PBE+D3 gives selenium substituting for arsenic (Se_{As}) (next to 2 Al and 2 In) in AlAs₃In₂ (I-4m2) (1 in every 15 substituted) (remark: doubtful: it includes the strain energy of another functional's geometry) a ΔE_sub of 0.2 eV. LDA gives a neutral chromium monovacancy (V_{Cr}) in chromic anhydride (Ama2) (32-atom host supercell) a total spin moment per cell of 0.000 μ_B and a highest spin magnetic moment among all atomic sites of 0.000 μ_B. PBEsol predicts that WMoS3O (Amm2) has a ΔEf of -0.8 eV atom⁻¹. LAK gives N₈SiTi₅ (I-4) a calculated max. energy gap near EF of 1.567 eV and a calculated energy separation between the highest filled and lowest empty states of 1.567 eV. Measurements on TaC (Fm-3m) find a volume of 11.04 Å³/atom (diffraction). PBEsol predicts that zinc blende tantalum(IV) carbide has an average volume per atom of 14 A^3/atom. r2SCAN+rVV10 predicts that a freestanding sheet of SSb₄Se₃Te₂ (Cm) (2 monolayers) has a calculated minimum direct energy gap of 0.495 eV. rVV10 predicts that bismuth substituting for tellurium (Bi_{Te}) (site 3 of 3) in Mo₂STe₃ (P3m1) (1 in every 12 substituted) has a calculated energy separation between the highest filled and lowest empty states of 0.000 eV. PBEsol predicts that CoCuAl3 (P3m1) has an average volume per atom of 14 A^3/atom. PBEsol gives a neutral zirconium monovacancy (V_{Zr}) in CHf₂N₂Zr (P-3m1) (24-atom host supercell) a density of states within about 0.4 eV of the Fermi energy of 0.179 states/eV per atom. r2SCAN predicts that Ba₂O₆SnTi (P4/mmm) has a ΔEf of -3.0 eV atom⁻¹. PBE predicts that BeSe₅Zn₄ (I-4m2) has a Debye temperature ΘD from the average sound velocity of 292.3 K. PBE gives Mg₂SSe (R3m) an average volume per atom of 25 A^3/atom. MACE-MPA-0 (machine-learned potential) predicts that CoFe₂Mn₂ (Cm) has a VRH shear modulus G of 83.36 GPa, a Hill-averaged Young's modulus of 203.0 GPa, a Poisson's ratio (Voigt–Reuss–Hill average) of 0.218, a polycrystalline longitudinal elastic wave velocity vl of 5.190 km/s, a transverse acoustic velocity vT in polycrystalline form of 3.118 km/s and a Debye temperature ΘD from the average sound velocity of 463.6 K. HSE06@PBE gives the (0001) surface of hexagonal diamond Si (P63/mmc) (9.5 Å film, hydrogen-capped) an ionisation energy of 4.9 eV. LDA gives CdCl₆Cs₂Pb (P4/mmm) a calculated energy band gap of 1.1 eV. LDA gives arsenic substituting for sulfur (As_{S}) (site 2 of 3) in S₃Se₄Sn₄Te (P3m1) (16.7% As substitution) a density of states within about 0.4 eV of the Fermi energy of 0.263 states/eV per atom. PET-OMat-S+D3(BJ) (machine-learned potential) predicts that a neutral aluminum monovacancy (V_{Al}) in aluminum trihydride (Fd-3m) (supercell of 64 atoms, under aluminum-rich conditions) has a ΔEf of 6.6 eV. r2SCAN predicts that a neutral Li interstitial in CuGaAl4O8 (F-43m) (28-atom cell) has a density of states within about 0.4 eV of the Fermi energy of 0.068 states/eV per atom. SevenNet-l3i5+D3(BJ) (machine-learned potential) gives a neutral Al-on-Ga antisite in monoclinic GaAlO3 (C2/m) (30-atom cell, from the pure elements) a ΔEf of -2.9 eV. r2SCAN predicts that Mo₂Ta₃W (Amm2) has a ΔEf of -0.1 eV atom⁻¹. vdW-DF2 gives the (001) surface plane of epsilon-FeSi-type nickel monosilicide (thickness t = 8.9 Å) (remark: doubtful: it includes the strain energy of another functional's geometry) a surface formation energy of 0.2 J/m^2. In experiments on Si3N4 (phase not stated), the mean surface energy is 1.8 J/m² (clean powder surface). LDA gives the (0001) surface plane of beta-trisilicon tetranitride (thickness t = 7.3 Å) (remark: doubtful: it includes the strain energy of another functional's geometry) a surface formation energy of 3.1 J/m^2. PBEsol predicts that a (111) slab of elemental rhodium (thickness ≈ 11 Å, Ir substituted for the outermost Rh) has a mean NN distance of 2.657 Å, a thickness d from the bottommost to the topmost atom of 8.691 Å and a shortest interatomic distance between a substituted site and the remainder of the film of 2.652 Å. PBE predicts that a neutral O vacancy (next to 3 Lu and 1 V) in LuFeVO4 (R3m) (28-atom cell) (remark: doubtful) has a density of states within about 0.4 eV of the Fermi energy of 0.746 states/eV per atom.